Calculated properties

trigonal YAlN2 (P3m1), +3% biaxial strain in the (0001) plane by DFT-PBEsol → calculated smallest direct gap 1.792 eV
zinc-blende CdTe (F-43m), +2% biaxial strain in the (001) plane by GW (G0W0 from PBEsol) → calculated smallest direct gap 1.177 eV; vs expt.: unstrained CdTe (F-43m): band gap 1.5 eV (bulk)
antifluorite sodium sulfide (Fm-3m) by DFT-HSE06 → calculated smallest direct gap 3.539 eV
c-boron arsenide by GW (G0W0 from PBEsol) → calculated smallest direct gap 4.112 eV; vs expt.: smallest direct gap 4.12 eV (zinc blende, 300 K, spectroscopic ellipsometry)
tetragonal AlB2N2P (I-4m2), -1.2% biaxial strain in the (001) plane by DFT-PBE → calculated smallest direct gap 1.223 eV
rhombohedral ZrSiC2 (R3m) by PBE0 → calculated smallest direct gap 2.431 eV
rock-salt barium sulfide (Fm-3m), at 6 GPa by GW (G0W0 from PBE) → calculated smallest direct gap 3.158 eV; vs expt.: BaS (NaCl structure, Fm-3m) at ambient pressure: smallest direct gap 3.94 eV (2 K, at X)
zinc-blende boron nitride, -1.5% biaxial strain in the (001) plane by PBE+D3 → calculated smallest direct gap 8.806 eV; vs expt.: BN (hexagonal (layered), P63/mmc): smallest direct gap 6.42 eV (film, 300 K, photocurrent excitation spectroscopy)